Q: What does TM give for Cd4S3Te [Pmn21]?
A: The directionally averaged hole effective mass (harmonic mean) is 0.333 m_0.

Q: What does TASK give for LuScAs<sub>2</sub>O<sub>8</sub> [I-4m2] (remark: doubtful)?
A: The directionally averaged hole effective mass (harmonic mean) is 3.841 m_0.

Task: estimate the r2SCAN result for RbAlCl<sub>6</sub> [P1] (remark: doubtful).
Answer: directionally averaged hole effective mass (harmonic mean) 4.471 m_0

Q: What does r2SCAN give for Cs<sub>6</sub>OTe<sub>2</sub> [Fm-3m]?
A: The directionally averaged hole effective mass (harmonic mean) is 0.665 m_0.

Task: estimate the r2SCAN+D3(BJ) result for SnPtS2Se2 [C2/m].
Answer: directionally averaged hole effective mass (harmonic mean) 0.409 m_0

Task: estimate the r2SCAN result for Ag<sub>2</sub>SiSe<sub>3</sub> [Cmc2<sub>1</sub>].
Answer: directionally averaged hole effective mass (harmonic mean) 0.749 m_0 and highest zone-center phonon frequency of the computed cell 450.2 1/cm

Q: What does PBEsol give for PbCd<sub>3</sub>S<sub>4</sub> [Cm] (remark: doubtful)?
A: The directionally averaged hole effective mass (harmonic mean) is 0.776 m_0.

Task: estimate the r2SCAN result for KSeO<sub>2</sub>Cl [P2<sub>1</sub>/m] (remark: doubtful).
Answer: directionally averaged hole effective mass (harmonic mean) 0.834 m_0

Q: What does rev-vdW-DF2 give for CaOCl [C2/m] (remark: doubtful)?
A: The directionally averaged hole effective mass (harmonic mean) is 2.381 m_0.

When TiCoSb (F-43m) is measured, the hole mass is 1.9 m_e (half-Heusler C1b, single crystal, heavy holes, ARPES).
Task: estimate the PBEsol result for half-Heusler TiCoSb (remark: doubtful).
Answer: directionally averaged hole effective mass (harmonic mean) 0.761 m_0

Task: estimate the rVV10 result for Te<sub>4</sub>As<sub>3</sub>PI<sub>4</sub> [P3m1].
Answer: directionally averaged hole effective mass (harmonic mean) 0.390 m_0, isotropic shear modulus μ (Hill approximation) 16.13 GPa, Hill-averaged Young's modulus 40.77 GPa, single-crystal elastic constant C11 65.85 GPa, single-crystal elastic constant C12 18.74 GPa and single-crystal elastic constant C13 16.31 GPa

Task: estimate the r2SCAN result for YInP<sub>2</sub>O<sub>8</sub> [I-4m2].
Answer: directionally averaged hole effective mass (harmonic mean) 2.732 m_0, isotropic shear modulus μ (Hill approximation) 66.68 GPa, Hill-averaged Young's modulus 174.7 GPa, highest zone-center phonon frequency of the computed cell 1066 1/cm, ΔH<sub>mix</sub> relative to YPO<sub>4</sub> (I41/amd) and InPO<sub>4</sub> (I41/amd) 8.830 meV per atom and polycrystalline Poisson's ratio ν (Hill average) 0.310